Computed values

Compound  Symmetry  System  Method  Calculated direct band gap [eV]  observed
Al3PAs2  P3m1, trigonal  +0.8% biaxial strain in the (0001) plane  DD-r2SCANH  3.186  -
Cs2Rb2CdP2  R-3m  on the lattice of Cs2K2CdP2  DD-r2SCANH  2.132  -
CaPbF6  Fm-3m, cubic  at 6 GPa  evGW0@PBEsol  8.338  -
CaClI  P3m1, trigonal  -  r2SCANh  5.337  -
Sc4SiO8  C2/m, monoclinic  -  HSE06  5.427  -
fluorite CaF2  -  +1% biaxial strain in the (110) plane  revPBE0  10.62  unstrained CaF2 (Fm-3m): smallest direct gap 12.1 eV (far-UV reflectance)
AgCuAl2O4  P-6m2  -0.5% biaxial strain in the (0001) plane  vdW-DF-cx  1.990  -
B2PN  P-4m2, tetragonal  -  B3PW91  1.942  -